Computed values

[PET-OMAD-S+D3(BJ) (machine-learned potential)] TiAuAgLi2S4 (I222, no. 23) (remark: doubtful: the cell and its end members may not have kept one structure): energy of mixing ΔE_mix (reference states: Li2Ag2TiS4 and Li2Au2TiS4, both in space group I-42m) = 0.468 meV/atom
[r2SCAN] Mn2CaNP (Cmcm, no. 63) (remark: doubtful): Hill shear modulus = 77.82 GPa, E_Hill = 181.8 GPa, Poisson's ratio (Hill) = 0.168, longitudinal wave velocity of the polycrystalline aggregate = 6.410 km/s, speed of sound (shear waves, polycrystal) = 4.049 km/s, elastic Debye temperature θ_D = 555.1 K
[RS-DDH] SbOCl (P4/nmm, no. 129): computed band-gap energy = 2.8 eV
[optPBE-vdW] Sn2S3 (C2/m, no. 12): atomic volume = 24 A^3/atom; vs experiment: Sn2S3 (Pnma): volume 23.28 Å³/atom (diffraction)
[WC] SnIrMn2 (F-43m, no. 216) (remark: not the ground state): average DOS within approximately ±0.2 eV of the Fermi level = 1.316 states/eV per atom, mean Fermi velocity ⟨v_F⟩ = 2.185 10⁵ m/s, spin polarization near the Fermi level = -58.36 %, largest single-site spin moment (m_max) = 3.483 μB
[BLYP] NbCuO3 (C2/m, no. 12): computed E_g (direct) = 1.204 eV; vs experiment: smallest direct gap 2.09 eV (powder, diffuse reflectance)
[AM05] VCsCl6 (R-3, no. 148): computed band-gap energy = 1.1 eV
[GW (G0W0@HSE06)] Zn2HgCdS4 (Cm, no. 8), under uniaxial strain of +1.5% in the [010] direction, other dimensions fixed: computed band-gap energy = 2.3 eV